Simulation summary

1. SmP3O9 [C2221]: DFT (r2SCAN) density ρ 3.76 g cm⁻³, energy relative to the most stable decomposition products -13 meV atom⁻¹
2. iridarsenite (IrAs2) [P21/c], (100) surface: the study of adsorption in HSE06+D4 (starting from r2SCAN's structures) H adsorption energy (HSE06+D4) -0.51 eV
3. intermetallic Cu5Au6 [I4/mmm]: DFT (r2SCAN) calculated energy gap 0.0 eV
4. titanium beryllium tin arsenide TiBe8Sn7As16 [I-4], (114) surface plane: DFT (r2SCAN) E_surf 0.9 J/m²
5. lead magnesium iodide PbMgI4 [P2/m]: hybrid DFT (HSE06) calculated energy gap 3.3 eV
6. lanthanum nickel oxide La9Ni5O19 [Fmm2], Na_i defect: r2SCAN+U relaxation volume of one Na interstitial 6.4 Å³, net cell magnetic moment change ΔM for one added Na atom 0.35 Bohr magnetons
7. Cd2Mn3O8 [C2/m]: DFT (r2SCAN) bulk elastic modulus 161 GPa
8. Magnéli phase V4O7: DFT (r2SCAN) mean atomic volume 10 Å³/atom; vs experiment: volume = 10.04 Å³/atom (diffraction)
9. intermetallic U2RhGa3 [Cm]: DFT (r2SCAN) largest local moment 2.36 Bohr magnetons, Js 0.54 T, abs(P(EF)) 34 %, lowest energy among non-FM spin configurations, referenced to FM 6 meV per magnetic atom
10. PtAsSe [Pbcn]: HSE06+D3 calculated Eg (direct) 1.96 eV, calculated band gap with SOC 1.72 eV, density ρ 9.42 g cm⁻³, energy relative to the most stable decomposition products 151 meV atom⁻¹
11. AgSr2O2Cl [R-3m]: DFT (r2SCAN) density ρ 4.38 g cm⁻³, energy relative to the most stable decomposition products -5 meV atom⁻¹, cohesive energy 4.53 eV per atom
12. MgLi2GeO4 [Pmn21]: DFT (r2SCAN) formation energy -2.4 eV per atom
13. Sr8Y3Cu8ZrNb4O32 [Cm]: DFT (r2SCAN) density ρ 5.88 g cm⁻³, energy relative to the most stable decomposition products 39 meV atom⁻¹, cohesive energy 5.84 eV per atom, D(EF) 0.08 per eV per atom
14. protactinium boride PaB12 [Fm-3m]: DFT (r2SCAN) density ρ 5.69 g cm⁻³, energy relative to the most stable decomposition products -58 meV atom⁻¹, cohesive energy 6.51 eV per atom, D(EF) 0.28 per eV per atom
15. In8Si7O28As [Cm]: B3LYP net magnetic moment μ 0.0 μ_B/atom
16. Ag2HgSiTeS3 [Cm]: r2SCAN+rVV10 bulk elastic modulus 50 GPa